Formula & Space group & Theory & V/N [Å³ per atom] & expt. \\
\hline
Mg$_3$Se$_4$Te$_2$Zn$_3$ & Cm, no. 8 & AM05 & 26.5 & - \\
TiNbCu4 & Amm2 & PBEsol & 13.3 & - \\
Ti2N2O & Cmc21 & MACE-MPA-0+D3(BJ) (machine-learned potential) & 16.0 & - \\
TaW$_6$ & Fmmm, no. 69 & GFN1-xTB (tight binding) & 17.0 & - \\
C54 titanium digermanide & - & LDA & 15.1 & volume 15.97 Å³/atom (diffraction) \\
CLaLuO & R3m, no. 160 & PBEsol & 16.0 & - \\
NbW & Cmme, no. 67 & PBEsol & 16.5 & - \\
sinoite (disilicon dinitride oxide) & - & PBE & 12.2 & volume 11.81 Å³/atom (diffraction) \\